Computed values

## GeWO5 (Amm2)
LDA results
density of states within about 0.2 eV of the Fermi energy: 0.123 states/eV per atom

## Ru2IrNi (Pmm2)
r²SCAN results
density of states within about 0.2 eV of the Fermi energy: 1.151 states/eV per atom
⟨v_F⟩: 3.213 10⁵ m/s

## ordered Cs0.5Rb0.5F (R-3m)
PBE results
volume per atom: 26.1 A^3/atom

## ordered Hf0.5Ti0.5WO4 (Cmmm)
PBEsol results
volume per atom: 11.3 A^3/atom

## MgTi2O4 (Fd-3m), biaxially strained by +2% in the (001) plane
r²SCAN results
volume per atom: 11.1 A^3/atom

## spinel CdAl2O4 (Fd-3m), -1.6% uniaxial strain along [001]
PBEsol results
mass density: 5.192 g cm⁻³
avg. NN distance r_NN: 1.955 Å
minimum first-shell coordination distance d_min of O: 1.930 Å
d_max from O to its first coordination shell: 2.109 Å
avg. transverse strain ε_T: 0.645 %

## MgZn2O3 (Cc), -4.5% uniaxial strain along [001]
PBEsol results
volume per atom: 11.7 A^3/atom

## ZnSe (Fm-3m)
TPSS results
volume per atom: 18.9 A^3/atom
experimental value: ZnSe (F-43m): volume = 22.76 Å³/atom (diffraction)

## Hf2ZrMoN4 (P3m1)
PBEsol results
cell length a: 3.041 Å
cell length c: 11.36 Å
mass density: 10.95 g cm⁻³
avg. NN distance r_NN: 2.234 Å
minimum first-shell coordination distance d_min of N: 2.203 Å
d_max from N to its first coordination shell: 2.327 Å

## GeHf2N4 (I-42d)
PBE results
ε_s: 30.6

## half-Heusler ZrCoSb (F-43m), lattice parameters set to ZrCoBi values
HSE06 results
computed smallest direct gap: 2.478 eV
largest single-site spin moment (m_max): 0.000 μB

## MgZnO2 (Pmn21), +1% uniaxial strain along [010]
mBJ results
CBM effective mass: 0.41 mₑ

## Pb2ZrGeO6 (Amm2), biaxially strained by -2.4% in the (100) plane
PBEsol results
d_max from Pb to its first coordination shell: 2.678 Å
(100) out-of-plane strain: 1.883 %

## hafnium disilicide (Fddd)
AM05 results
volume per atom: 15.6 A^3/atom
experimental value: HfSi2 (Cmcm): volume = 16.23 Å³/atom (diffraction)

## Co2ZrSi2 (I4/mmm)
PBEsol results
heat of formation: -0.89 eV per atom

## iron(III) tantalate (P21/c), +1.2% [100] uniaxial strain
PBE results
cell length a: 5.688 Å
cell length b: 4.718 Å
cell length c: 5.645 Å
mass density: 7.279 g cm⁻³
avg. NN distance r_NN: 1.997 Å
minimum first-shell coordination distance d_min of Fe: 2.032 Å

## LaLuAl2O6 (P-3m1)
MACE-MPA-0 (machine-learned potential) results
Hill-averaged shear modulus G_H: 60.22 GPa
Young's modulus (Voigt–Reuss–Hill average): 159.4 GPa
stiffness matrix element C11: 182.2 GPa
stiffness matrix element C12: 113.5 GPa
stiffness matrix element C13: 136.3 GPa
stiffness matrix element C33: 257.2 GPa

## MnHgSeTe (P3m1)
PBEsol results
remark: not the ground state
volume per atom: 29.6 A^3/atom

## ordered MgHf0.5Zr0.5O3 (P4/mmm)
r²SCAN results
heat of formation: -2.75 eV per atom

## phoenicochroite (CrPb2O5), +1.6% [100] uniaxial strain
r²SCAN results
strain energy E_s: 0.894 meV/atom
uniaxial stress (tension positive): 1.103 GPa

## LiFeS2 (P-3m1), +5.4% shear strain between [0001] and [1-100]
PBEsol results
density of states within about 0.2 eV of the Fermi energy: 0.846 states/eV per atom
⟨v_F⟩: 1.361 10⁵ m/s
DOS spin polarization near E_F: -88.65 %
largest single-site spin moment (m_max): 0.860 μB

## Cd3BeSe3Te (P3m1)
PBE results
computed bandgap: 0.92 eV

## ordered W0.5Mo0.5Se0.75Te1.25 (P3m1), -2% [0001] uniaxial strain
optB88-vdW results
CBM effective mass: 0.47 mₑ

## TiTaAl2 (C2/m), -0.75% [010] uniaxial strain
r²SCAN results
density of states within about 0.4 eV of the Fermi energy: 0.568 states/eV per atom

## rutile tin dioxide (P42/mnm), +3% [001] uniaxial strain
LDA results
computed smallest direct gap: 0.665 eV
experimental value: unstrained SnO2 (rutile, P42/mnm): band gap = 3.7 eV

## In2PAs (P-4m2)
RPBE results
remark: without LO-TO splitting
highest-frequency Γ mode without LO–TO splitting: 268 cm⁻¹

## ordered Ge0.125Si0.875 (P-4m2), biaxially strained by -2% in the (001) plane
PET-MAD-S 1.6 (machine-learned potential) results
strain energy E_s: 7.822 meV/atom
mean in-plane stress (negative in compression): -3.134 GPa

## Zr2Ni8AgGa (R3m), -1% biaxial strain in the (0001) plane
PBE results
(0001) out-of-plane strain: 0.823 %

## 6H-silicon carbide (P63mc)
PBE+D3 results
K_0: 219 GPa
experimental value: bulk modulus = 222 GPa (6H, ceramic, representative of fully dense polycrystal)

## Ga5AlP3As3 (Pmm2), -1% [001] uniaxial strain
GFN1-xTB (tight binding) results
strain energy E_s: 0.420 meV/atom
uniaxial stress (tension positive): -0.581 GPa

## MnS2 (Pa-3), spins alternating (001) planes
PBEsol results
volume per atom: 13.5 A^3/atom

## Zr3GeO8 (Pmmm)
r²SCAN results
hole effective mass (harmonic mean over directions): 1.045 mₑ